{"compound": "Hf2Pt3", "space_group": "I4/mmm, #139", "method": "DFT-r2SCAN", "V/N [Å^3/atom]": 17.6}
{"compound": "ordered GaP0.4As0.6", "space_group": "R3m, #160", "method": "r2SCAN+rVV10", "V/N [Å^3/atom]": 21.5}
{"compound": "Ba2CuPdSn6", "space_group": "Amm2", "method": "r2SCAN+SOC", "V/N [Å^3/atom]": 27.1}
{"compound": "CaAl2SiSn", "space_group": "P3m1", "method": "DFT (LDA)", "V/N [Å^3/atom]": 22.4}
{"compound": "monoclinic gallium telluride", "system": "+4.5% [010] uniaxial strain", "method": "PET-OMat-S+D3(BJ) (machine-learned potential)", "V/N [Å^3/atom]": 30.2, "expt.": "unstrained GaTe (C2/m): volume 29.94 Å³/atom (diffraction)"}
{"compound": "KRb3Cl4F4", "space_group": "Amm2, #38", "method": "PET-MAD-S 1.6 (machine-learned potential)", "V/N [Å^3/atom]": 24.0}
{"compound": "Ti3Ru", "space_group": "Pm-3n", "method": "DFT-PBEsol", "V/N [Å^3/atom]": 15.2}
{"compound": "Cs2WO4 (cesium tungstate)", "space_group": "I-42m, #121", "method": "HSE12", "V/N [Å^3/atom]": 33.3}
{"compound": "In3Ga2Al2P7", "space_group": "R3m, #160", "method": "HSE03", "V/N [Å^3/atom]": 22.7}
{"compound": "ilmenite-type cadmium metastannate", "method": "DFT-HSE06", "V/N [Å^3/atom]": 13.0}
{"compound": "MoAg", "space_group": "Amm2", "method": "PET-OMat-S (machine-learned potential)", "V/N [Å^3/atom]": 17.0}
{"compound": "BiSeI (bismuth selenoiodide)", "space_group": "P21/m, #11", "method": "rVV10", "V/N [Å^3/atom]": 36.2, "expt.": "BiSeI (Pnma): volume 32.34 Å³/atom (293 K, diffraction)"}
{"compound": "Ba4PtP", "space_group": "P2/m, #10", "system": "(010) biaxial strain, ε = +0.5%", "method": "DFT-r2SCAN", "V/N [Å^3/atom]": 49.2}
{"compound": "SrCaLi2P2", "space_group": "P-3m1, #164", "method": "PET-OMAD-S (machine-learned potential)", "V/N [Å^3/atom]": 19.9}
{"compound": "Ba2SrCa3As6", "space_group": "R32, #155", "method": "optB88-vdW", "V/N [Å^3/atom]": 31.1}
{"compound": "CuSbSn", "space_group": "P4/nmm, #129", "method": "r2SCAN+rVV10", "V/N [Å^3/atom]": 22.7}